DFT results

At the learned potential, on a structure that it relaxed and DFT didn't level, the (1 1 4) surface of TiPd4Zn3 in I4/mmm (slab: large) shows a machine-learning force field (MLFF) adsorption energy ΔE_ads of O at a geometry relaxed only with the MLFF of -0.94 eV, an E_ads of CO (MLIP energy and geometry, no DFT relaxation) of -1.03 eV and a MLIP adsorption energy of O relative to that of CO (MLIP-relaxed structure, no DFT relaxation) of 0.10 eV.

According to r2SCAN, Ti4CoBi2 in I4/mcm has an enthalpy of formation of -0.33 eV per atom.

At the RPBE level, the (100) surface of BaNi2Cu3 in Cmcm (no spin) shows a γ_surf of 0.86 J m⁻².

According to r2SCAN+rVV10, rhombohedral BaCeO3 in R-3c has a self-trapping energy of the electron polaron of 0.75 eV and a self-trapped electron level depth of 1.47 eV.

According to r2SCAN, against HSE06's band edges, an aluminum self-interstitial in ordered Ga0.5Al1.5O3 in P-1 has an ionisation energy of the defect's deepest level with respect to the closer band edge of 1.98 eV.

At the r2SCAN level, Pt7Au in Fm-3m shows a mean atomic volume of 15.6 Å^3/atom.

According to band alignment in G0W0 (on r2SCAN's bands), the (2 1 0) surface of alpha-hafnium tungstate (remark: a learned potential puts a cut that couldn't be used 0.23 J/m² lower) has a G0W0 ionization potential of 10.00 eV and a G0W0 electron affinity of the most stable surface of 3.67 eV.

According to r2SCAN+U, La6MoO12 in R-3 has an enthalpy of formation of -3.47 eV per atom.

According to r2SCAN, the (0 0 1) surface of Ruddlesden–Popper K2SrTa2O7 has an IP of 4.19 eV.

At the r2SCAN level, W2NiB2 in Immm shows a crystal density of 14.54 g/cm3, an energy relative to competing phases of -36 meV per atom, a crystal binding energy relative to isolated atoms of 7.05 eV per atom and a DOS at the Fermi level of 0.29 per eV per atom.

According to r2SCAN, Ce2ThB6C3 in R-3m has a shear elastic modulus of 130 GPa and a modulus of elasticity of 312 GPa.

At the r2SCAN level, TaV15Si8O56 in R3 shows an enthalpy of formation of -2.60 eV per atom.

According to HSE06, silver orthoarsenate in P-43n has a mean atomic volume of 14.8 Å^3/atom. Measurements on Ag3AsO4 (P-43n) find a volume of 14.31 Å³/atom (diffraction).

According to r2SCAN, the (2 0 1) surface of Y2Si in Pnma has a work function of 3.36 eV.

According to r2SCAN, the (5 1 1) surface of Cu13Ge2 in C2/m has a work function of 4.82 eV.

At the r2SCAN level, a neutral iron vacancy in L10 iron palladium in P4/mmm (Fe-rich growth conditions) shows a formation energy of 1.34 eV.

According to r2SCAN, Bi8MnAl7(BO3)16 in C2 has a crystal density of 4.47 g/cm3, an energy relative to competing phases of 37 meV per atom and a crystal binding energy relative to isolated atoms of 5.93 eV per atom.

According to r2SCAN+U+rVV10, Cs2MnCl6 in Fm-3m has a maximum atomic magnetic moment μ_max of 3.17 μ_B, a μ_0M_s of 0.00 T and a ferromagnetic stabilization energy relative to the lowest competing magnetic order of -2 meV per magnetic atom.

At the r2SCAN level, Sr11PbV24O72 in Pm shows a total magnetic moment per atom of 0.00 μB per atom.

At the r2SCAN+rVV10 level, the (2 0 -1) surface of 1T'-tantalum ditelluride shows a work function of 4.93 eV.

According to r2SCAN, Ca2Zn(PO4)2 in P-1 has a shear elastic modulus of 26.3 GPa and a modulus of elasticity of 70.5 GPa.

According to r2SCAN+rVV10, Li2Ga2TeS3 in C2 has a mean atomic volume of 21.8 Å^3/atom.

At the r2SCAN level, MnFe4 in Fmmm shows a maximum atomic magnetic moment μ_max of 3.25 μ_B, a μ_0M_s of 0.00 T, a modulus of the electron spin polarization P(EF) of 0.00 % and a ferromagnetic stabilization energy relative to the lowest competing magnetic order of -9 meV per magnetic atom.

At the HSE06 level, LaPN2 in C2/c shows a calculated minimum vertical gap between the valence and conduction bands of 2.58 eV and a calculated SOC-corrected band gap of 1.82 eV.

According to HSE06, PrMoO4Br in C2/m (remark: 4f levels left out) has a calculated band gap of 3.06 eV.

According to r2SCANh, inverse spinel NFO in Imma has a calculated band gap of 2.01 eV.

At the r2SCAN+rVV10 level, Ba4Sb4Se11 in Pnnm shows an enthalpy of formation of -1.22 eV per atom.

At the r2SCAN level, the (3 3 1) surface of Y16Rh15Sn in Fm-3m shows a γ_surf of 1.35 J m⁻².

According to r2SCAN, Ti5Cu3 in P4/mmm (remark: the magnetic order is undecided) has a total magnetic moment per atom of 0.00 μB per atom.

According to an estimate of Ce³⁺'s light (r2SCAN+U ΔSCF and a learned potential's force constants, scaled to measurement), yavapaiite-type BaGe(PO4)2 has an est. Ce(III) 5d-to-4f transition energy in emission of 4.00 eV.

At the r2SCAN level, Co13Ir2 in P-1 shows an incompressibility of 215 GPa.

According to r2SCAN, La6BO6N3 in Cmcm has a crystal density of 6.48 g/cm3, an energy relative to competing phases of -19 meV per atom and a crystal binding energy relative to isolated atoms of 6.74 eV per atom. When it is measured, the density is 6.437 g/cm³ (orthorhombic, calculated from X-ray cell).